First-principles data

We ran DFT (r2SCAN) on ZnSe and found that its V/N is 22.7 Å³/atom. In experiments on it, the volume is 22.55 Å³/atom (diffraction). We ran DFT (r2SCAN) on EuBr₂ (Fm3̄m) and found that its theoretical density is 5.22 g/cm³, its energy relative to the most stable decomposition products is 22 meV/atom and its cohesive energy is 3.92 eV per atom. Measurements on EuBr2 (P4/n) find a density of 5.44 g/cm³. When BaZn₂O₃ (Immm) is calculated with a thermal average over PBEsol's bands (fitted to HSE06's), the electron conductivity effective mass (HSE06) is 0.335 m₀. We ran hybrid DFT (HSE06) on LiBiSn3Te5 (R3m) (remark: without spin-orbit coupling) and found that its calculated bandgap is 0.51 eV.